First-principles data

| crystal | symmetry | system | functional | remark | result | observed |
|---|---|---|---|---|---|---|
| GeHfO3 | R3m | (11-20) surface, 8.6 Å film | sX-LDA | - | theoretical direct band gap 3.661 eV | - |
| GaBNP | P3m1 | (11-20) surface, 4.8 Å film | MS0 | - | theoretical direct band gap 1.728 eV | - |
| zinc metasilicate ilmenite (11-20) surface | - | film thickness 7.1 Å | DFT-HSE06 | - | theoretical direct band gap 4.704 eV | - |
| Bi2OS2 | C2/m | sheet, 1 layer | HSE06+D3 | - | theoretical direct band gap 2.845 eV | bulk Bi2OS2 (tetragonal layered, CeOBiS2 type, P4/nmm): band gap 0.99 eV (powder, diffuse reflectance) |
| Hf3Zr2Se10 | C2/m | sheet, 2 layers | vdW-DF3-opt1 | - | theoretical direct band gap 0.456 eV | - |
| rhombohedral rubidium calcium chloride (RbCaCl3) | R3c | (11-20) face, film thickness 3.8 Å | DFT-HSE06 | - | theoretical direct band gap 5.751 eV | - |
| rhombohedral YAlCO (11-20) surface | R-3m | film thickness 3.4 Å | DFT-HSE06 | - | theoretical direct band gap 2.010 eV | - |
| monoclinic lead hafnate (PbHfO3) | P2_1/m | (010) face, film thickness 10.3 Å | DFT-HSE06 | - | theoretical direct band gap 3.766 eV | bulk PbHfO3 (perovskite, Pbam): band gap 3.4 eV (optical measurement) |
| monoclinic Rb2MoO2S2 | C2/c | - | sX-LDA | - | theoretical direct band gap 2.928 eV | - |
| W3S4Te2 | Cm | - | rVV10 | - | theoretical direct band gap 1.384 eV | - |
| monoclinic Cs2BaSn2S4 | C2/m | - | DFT-HSE06 | - | theoretical direct band gap 1.541 eV | - |
| MgBeSn2As4 | I-4 | (100) surface, 11.6 Å film | HISS | - | theoretical direct band gap 1.425 eV | - |
| rhombohedral Ge6SiC (11-20) surface | R3m | film thickness 9.5 Å | DFT-HSE06 | - | theoretical direct band gap 0.456 eV | - |
| SrS3 | - | (100) film, about 13 Å thick, with O for the outermost S | DFT-HSE06 | doubtful: the cells may differ in a second way, such as a distortion that only some of them made, so their differences needn't come from the stated change | theoretical direct band gap 2.951 eV | - |
| monoclinic Ba2CdB2O6 (100) surface | C2/m | film thickness 4.2 Å | HSE03 | - | theoretical direct band gap 3.226 eV | - |
| tetragonal Ge3Si2C (100) surface | I-4m2 | slab thickness 7.4 Å, H-passivated | DFT-HSE06 | - | theoretical direct band gap 1.078 eV | - |
| BiSb3Se6 | P21/m | - | DFT-PBEsol | - | theoretical direct band gap 0.536 eV | - |
| hexagonal NaBeP | P-6m2 | - | DFT-PBEsol | - | theoretical direct band gap 1.528 eV | - |
| NaLiBe2P2 | P-3m1 | (11-20) surface, 9.1 Å film | DFT-HSE06 | - | theoretical direct band gap 2.090 eV | - |
| orthorhombic Sr2CaP4 (010) surface | Fdd2 | film thickness 8.6 Å | TASK | - | theoretical direct band gap 1.803 eV | - |
| HgZnS2 | R3m | - | mBEEF | - | theoretical direct band gap 0.967 eV | - |
| trigonal In2GaNSb2 (11-20) surface | P3m1 | film thickness 10.3 Å | DFT-HSE06 | - | theoretical direct band gap 0.295 eV | - |
| triclinic Sr2GeAsSb (100) surface | P-1 | film thickness 13.5 Å | HISS+SOC | - | theoretical direct band gap 1.231 eV | - |
| orthorhombic Ti2N2O (010) surface | Cmc2_1 | film thickness 12.0 Å | N12-SX | - | theoretical direct band gap 3.241 eV | - |
| cubic potassium hexafluoroantimonate (KSbF6) | Fm-3m | (001) face, film thickness 13.6 Å | HSE06@PBE | - | theoretical direct band gap 7.743 eV | - |
| cubic NaSrAs (110) surface | F-43m | film thickness 10.1 Å | DFT-HSE06 | - | theoretical direct band gap 1.657 eV | - |
| tetragonal Sc2InAlN4 (110) surface | P4mm | film thickness 6.7 Å | DFT-HSE06 | - | theoretical direct band gap 2.490 eV | - |
| rhombohedral Ba2AuO2Br (11-20) surface | R-3m | film thickness 4.3 Å | DFT-HSE06 | - | theoretical direct band gap 3.254 eV | - |
| orthorhombic Sc2TiO5 | Cmcm | - | r2SCAN+D3(BJ) | - | theoretical direct band gap 3.744 eV | - |
| MgGaNO | Pca21 | (100) surface, 5.6 Å film | HISS | - | theoretical direct band gap 3.645 eV | - |
| monoclinic TiSnS3Se | Pm | 2D form, thickness 1 layer | HSE06+D3 | - | theoretical direct band gap 1.239 eV | - |
| Ga3SeS2 | Cm | - | HSE06+D3(BJ) | - | theoretical direct band gap 2.249 eV; harmonic average of the effective mass of holes over crystal directions 0.421 m_0 | - |